r²SCAN run on HfZr3Mo4Si4 in Pm, #6 finished: formation enthalpy = -0.76 eV per atom
LDA run on SiGe in P-6m2, #187, (0001) face, H-capped slab of thickness 6.4 Å finished: theoretical electronic band gap = 0.96 eV; vs measured: Si0.5Ge0.5 (alloy, amorphous): optical gap 1.45 eV (film, hydrogenated a-Si,Ge:H, about 50 at.% Ge, glow discharge, Tauc plot)
SevenNet-l3i5+D3(BJ) (machine-learned potential) run on RbNaLiAsCl6 in R3, #146 finished: isotropic aggregate V_S = 1.433 km/s, Debye temperature derived from elastic moduli = 157.5 K
HSEsol run on Fr2ScInCl6 in Fm-3m, (110) surface, 7.7 Å film finished: conduction band minimum below the vacuum level = 2.29 eV
r²SCAN run on Ru2PtGa3 in Cmmm finished: density of states N(E) averaged over approximately E_F ± 0.2 eV = 0.211 states/eV per atom
GW (G0W0 from HSE06) run on Y2Sc4AlN7 in R-3m, #166, neutral Y-on-Sc antisite defect (site 1 of 2), calculated in a cell of 42 atoms finished: theoretical largest E_g near the Fermi energy = 0.896 eV, theoretical gap between the highest occupied and lowest unoccupied levels = 0.896 eV
GAM run on TaWS4 in R3m, #160, neutral Ta monovacancy, 24-atom simulation cell, with respect to the elemental phases (remark: doubtful: it includes the strain energy of another functional's geometry) finished: formation enthalpy = 4.50 eV
HSE run on NaBi2NbO6 in P2_1/c, #14 finished: smallest interatomic separation = 1.982 Å
r²SCAN run on Zr2TiNb2N5 in I4mm finished: volume per atom = 11.1 A^3/atom
PET-OMat-S (machine-learned potential) run on TiMo3S7Se in Pm, #6, neutral S monovacancy (site 3 of 7), 24-atom simulation cell, with respect to the elemental phases (remark: doubtful: it includes the strain energy of another functional's geometry) finished: formation enthalpy = 2.31 eV
r²SCAN run on La2OSeF2 in R-3m, #166, Se-site Bi, with 16.7% bismuth finished: lattice constant a = 4.156 Å, c-axis lattice parameter = 45.48 Å, average bond length at the dopant site (13 nearest neighbors) = 3.432 Å, relative change in mean atomic volume = 2.196 %
HSE run on Sr2LuNbO6 in P2_1/c, #14 finished: volume per atom = 13.7 A^3/atom
PET-OMAD-S (machine-learned potential) run on NaHSe in Ama2, #40 finished: incompressibility = 12 GPa
vdW-DF2 run on V4Cr in R-3m, #166 finished: density of states N(E) averaged over approximately E_F ± 0.4 eV = 1.354 states/eV per atom
HSEsol run on SrZn2Sn2 in P2_1/m, #11, (100) face, film thickness 9.4 Å (remark: doubtful) finished: density of states N(E) averaged over approximately E_F ± 0.2 eV = 0.231 states/eV per atom
r²SCAN run on Sc4RhPt2Zn in R-3m, #166, (10-10) face, film thickness 6.6 Å finished: E_surf = 1.56 J/m2
GGA-PBEsol run on LaZn3Al in I4mm, #107 (remark: without LO-TO splitting) finished: top zone-centre optical mode = 300 cm-1
r²SCAN run on HfZnGa2 in P4/mmm, #123, neutral Hf monovacancy, 32-atom simulation cell, with respect to the elemental phases finished: formation enthalpy = 1.94 eV
GGA-PBEsol run on Ca4Cu3Zn in Pmm2, #25 finished: density of states N(E) averaged over approximately E_F ± 0.4 eV = 0.608 states/eV per atom
PET-OMAD-S (machine-learned potential) run on NbAlC in P4/nmm, #129 (remark: doubtful: the cell is unstable against strain in DFT) finished: polycrystalline shear modulus in the Voigt-Reuss-Hill approximation = 82.07 GPa, VRH-averaged elastic modulus E = 209.3 GPa, elastic stiffness c11 = 312.6 GPa, elastic stiffness c12 = 164.3 GPa, elastic stiffness c13 = 97.38 GPa, elastic stiffness c33 = 163.9 GPa
r²SCAN run on CsNa2Bi in P-3m1, #164, neutral Na monovacancy (6-fold site), 32-atom simulation cell, with respect to the elemental phases finished: formation enthalpy = 1.44 eV
HSE run on Ba3Lu2O6 in I4/mmm, #139, (101) face, film thickness 8.4 Å finished: conduction band minimum below the vacuum level = 1.14 eV
DSH run on wurtzite-derived Zn3WN4 finished: theoretical largest E_g near the Fermi energy = 4.171 eV, theoretical gap between the highest occupied and lowest unoccupied levels = 4.171 eV; vs measured: band gap 4.0 eV (powder, diffuse reflectance)
GGA-PBEsol run on Pd4Au3Sn2 in C2/m, (010) surface, 6.2 Å film (remark: doubtful) finished: density of states N(E) averaged over approximately E_F ± 0.2 eV = 0.379 states/eV per atom